[PET-OMat-S+D3(BJ) (machine-learned potential)] BeCdSeTe (Pmm2, no. 25): energy of formation = -0.41 eV per atom
[r²SCAN] tetragonal PbTiO3 (P4mm), +3.6% uniaxial strain along [001] (remark: doubtful: it relaxed to a cell whose proportions differ from the given one's by over 8%): volume = 13.4 Å³ per atom [expt.: unstrained PbTiO3 (P4mm): volume = 12.67 Å³/atom (158 K, diffraction)]
[GGA-PBE] cadmium zirconate (R3c, no. 161): volume = 13.3 Å³ per atom
[PET-OMAD-S+D3(BJ) (machine-learned potential)] WSSe (P-6m2, no. 187), P-6m2 ordering, 35% unlike pairs: energy of formation = -0.79 eV per atom
[GGA-PBE] Pb4CdZnO6 (Cm, no. 8): mean electron mass = 0.91 electron masses
[GGA-PBEsol] Ta2Nb3As5 (C2/m): volume = 18.3 Å³ per atom
[GGA-PBEsol] La2Cl3Br3 (Pm): volume = 27.9 Å³ per atom
[GGA-PBEsol] Co6WTa (P-6m2, no. 187), -3.6% biaxial strain in (11-20), no Poisson relaxation: mean distance to the nearest neighbour = 2.388 Å, shortest distance from Ta to its first shell of neighbours = 2.462 Å, longest distance from Ta to its first shell of neighbours = 2.532 Å
[PET-OMat-S (machine-learned potential)] K5NBr2 (P4/mmm), at 1 GPa: volume = 32.3 Å³ per atom
[GGA-PBEsol] WVO5 (I4mm, no. 107): lowest optical phonon at the zone centre (negative if imaginary) = -80.17 cm⁻¹
[LDA] indium monosulfide (Pnnm, no. 58), initial structure: P21/c: energy relative to the Pnnm structure = 0.00 meV/atom
[GGA-PBE] NiCo2FeB2 (Fmm2, no. 42), (100)-plane biaxial strain: -3%: density of states within about 0.2 eV of the Fermi level = 0.918 states/eV per atom, spin polarisation near the Fermi level = -47.72 %, largest spin moment on one atom = 1.766 μB
[GGA-PBE] Pb2HfTiO6 (Pmm2), +0.8% biaxial strain in the (001) plane: volume = 13.9 Å³ per atom
[LDA] theta-Ga2Cu (P4/mmm, no. 123): lattice constant a = 2.789 Å, lattice constant c = 5.663 Å, density = 7.652 g/cm³, mean distance to the nearest neighbour = 2.487 Å, shortest distance from Ga to its first shell of neighbours = 2.460 Å, longest distance from Ga to its first shell of neighbours = 2.789 Å [expt.: a = 2.83, c = 5.84 Å (tetragonal, 3-atom cell)]
[AM05] BiRuSr2O6 (Fm-3m, no. 225) (remark: not the ground state): net moment = 0.30 μB per atom
[GGA-PBEsol] SbRuO3 (R3c, no. 161): density = 7.980 g/cm³, mean distance to the nearest neighbour = 2.076 Å, lattice constant a = 5.679 Å, lattice constant c = 12.11 Å, mean distance from the Sb site to its 6 nearest neighbours = 2.307 Å